| Compound | Space group | System | Method | Remark | Result | measured |
|---|---|---|---|---|---|---|
| half-Heusler NbRuSb | F-43m, #216 | - | Boltzmann equation in r2SCAN | - | wave-like tunneling fraction of the lattice thermal conductivity at room temperature from the Boltzmann transport equation with r2SCAN 0.42 %; ratio of maximum to minimum directional lattice thermal conductivity at room temperature from the Boltzmann transport equation with the r2SCAN functional 1.00; minimum principal component of κph(300 K) from the BTE at the r²SCAN level 23.48 W/mK; ⟨Γ/ω⟩ (phonon BTE, r2SCAN, 300 K) 0.34 %; mean phonon thermal conductivity at room temperature calculated with the r2SCAN functional 23.5 W/mK | - |
| rock-salt LaAs | Fm-3m | - | r2SCAN meta-GGA | - | formation energy from the elements -1.84 eV per atom | formation enthalpy -73 kcal/mol (NaCl structure) |
| tetragonal In5Bi3 | I4/mcm, #140 | - | Meep, on r2SCAN+rVV10 | - | WGP extinction ratio at 193 nm 3.1 dB; optical transmission through the wire-grid polarizer (WGP) at 193 nm 28 % | - |
| La3YS6 | R-3 | - | DD-RSH-CAM with spin-orbit coupling | - | theoretical energy band gap 4.25 eV | - |
| orthorhombic LiSrAs(013) slab | Pnma, #62 | - | r2SCAN+rVV10 | - | surface energy γ 0.88 J m-2 | - |
| rhombohedral CaMnTe2 | R-3m, #166 | - | r2SCAN meta-GGA | - | formation energy from the elements -1.18 eV per atom | - |
| NiSnF4 | C2/c | (100) surface | r2SCAN+U | - | surface energy γ 0.15 J m-2 | - |
| orthorhombic AgCdGaTe3 | C2221, #20 | - | HSE06 hybrid DFT | - | formation energy from the elements -0.46 eV per atom | - |
| orthorhombic PaMg2Rh3 | Cmmm, #65 | - | r2SCAN meta-GGA | - | ωp,mid/ωp,max (principal values) 0.80; solar absorption efficiency of a flat surface 44 %; visible light transmission (VLT) at 10 nm film thickness 22 %; LSPR quality factor −ε′/ε″ (λ = 633 nm) 0.00; optical reflectance for 633 nm light 56 %; reflectance difference between polarizations at 633 nm 8 points | - |
| monoclinic Ho2O3 | C2/m, #12 | - | r2SCAN+rVV10 | 4f moments left out | net magnetization 0.00 μ_B/atom | - |
| Cs3Mo2O7Br | P63/mmc | - | r2SCAN meta-GGA | - | B0 23 GPa | - |
| monoclinic Sr7Mo4O19 | C2/m, #12 | - | r2SCANh, of the electrons alone, at long wavelengths | - | Δn 0.093; n 2.088 | - |
| MgHg7O8 | P3m1 | (21-30) surface | r2SCAN meta-GGA | perhaps lowered by a distortion | surface energy γ 0.42 J m-2 | - |
| MgSbF5 | P21/c | - | r2SCAN meta-GGA | - | B0 48 GPa | - |
| trigonal MgZrN2 | P3m1, #156 | - | r2SCAN meta-GGA | - | electronic contribution to the dielectric constant from r2SCAN 6.80 | - |
| Zn3SeS2 | Cc | temperature: 900, bands: hse06, carriers: holes, doping: 19 | perturbation theory (r2SCAN) | - | optical dielectric constant (AMSET input) 5.8 | - |
| tetragonal Al2BiP | I-42d, #122 | - | HSE06+D3 | - | formation energy from the elements -0.26 eV per atom | - |
| Bi2O2(TeO3) | Aem2 | - | r2SCAN+D4 | - | mean atomic volume 16.4 A^3/atom | volume 16.48 Å³/atom (diffraction) |
| cubic Sr2AuSb | Fm-3m, #225 | - | r2SCAN+rVV10 | - | mean atomic volume 30.1 A^3/atom | - |
| Mg2InSbN4 | Pmn21 | - | Boltzmann equation in the hybrid HSE06 | - | coherence fraction κC/κL at room temperature (HSE06, BTE) 0.22 %; max/min LTC anisotropy at room temperature (DFT-HSE06 + BTE) 1.61; lattice thermal conductivity along the least conductive direction at room temperature (BTE, HSE06) 39.02 W/mK; mean ratio of phonon linewidth to phonon frequency at room temperature from the Boltzmann equation with HSE06 force constants 0.42 %; mean phonon thermal conductivity at room temperature from Boltzmann transport with the HSE06 hybrid functional 50.51 W/mK; directionally averaged HSE06 κL at room temperature with 20 nm grains 6.63 W/mK | - |
| monoclinic Mg2Co3O8 | C2/m, #12 | - | r2SCAN meta-GGA | the magnetic order is undecided | site magnetic moment (max.) 0.74 Bohr magnetons; saturation magnetization 0.28 T; energy by which FM order is favored over the best competing order 0.0 meV per magnetic atom | - |
| tetragonal CrTaO4 | I41md, #109 | - | r2SCAN+U | - | theoretical Eg^dir 2.66 eV; theoretical band gap in the presence of spin-orbit coupling 2.63 eV | CrTaO4 (alloy, P42/mnm): band gap 2.82 eV (UV-vis diffuse reflectance) |
| monoclinic CuCdGaS3(010) slab | Cm, #8 | - | r2SCAN+rVV10 | - | ionization potential (IP) 5.39 eV | - |
| tetragonal Ag2BeSiS4 | I-4, #82 | - | HSE06 with independent particles | - | Abbe value based on the HSE06 electronic structure 19.6; electronic dielectric constant ε∞ (HSE06, IPA) 5.47; absorption coefficient α at λ = 248 nm from the HSE06 band structure 36.09 per μm | - |